Simulation summary

1. In<sub>2</sub>CdS<sub>4</sub> (Aem2): DFT (PBEsol) atomic volume 25.1 A^3/atom [observed: In2CdS4 (Fd-3m): volume = 22.48 Å³/atom (diffraction)]
2. TiSi (Cmmm), -3% uniaxial strain parallel to [001]: r²SCAN+rVV10 atomic volume 14.2 A^3/atom
3. Ta<sub>2</sub>LuLaO<sub>8</sub> (C2), biaxially strained by -2.4% in the (100) plane: MACE-MPA-0 (machine-learned potential) atomic volume 12.6 A^3/atom
4. ZrRbCsCl<sub>6</sub> (F-43m), +0.8% uniaxial strain parallel to [110]: DFT (PBE) atomic volume 33.2 A^3/atom